GdFe3(BO3)4 (P3121): calculated and measured properties

Néel temperature: calculated: r²SCAN+U 41 K | lab: 37 K (for Fe, of the Fe moments, by specific heat and spectroscopy, on a single crystal)
Volume: calculated: r²SCAN+U 10.03 Å³/atom | lab: 9.90 Å³/atom (90 K, diffraction)